DFT results

Crystal, Symmetry, experiment, Functional, Result
ScOI, Pmmn, -, r2SCAN meta-GGA, net spin moment 0.00 μB/atom
chalcopyrite ZnGeN₂, -, "ZnGeN2 (Pna21): band gap 3.2 eV (powder, diffuse reflectance at room temperature)", HSE06 hybrid DFT, calculated band-gap energy 3.02 eV
InSb2S4Cl, P21/m, -, r2SCAN+rVV10, electron DOS mass 0.78 mₑ; electron effective mass in the lightest direction 0.25 mₑ; largest principal value of the conduction-band effective mass tensor 10.07 mₑ; interband spacing to the next-higher band at the electron band edge 0.72 eV; hole DOS mass 2.17 mₑ; minimum eigenvalue of the hole effective-mass tensor 1.15 mₑ
Li₂AgP, "F4̄3m, No. 216", -, HSE06 hybrid DFT, net spin moment 0.00 μB/atom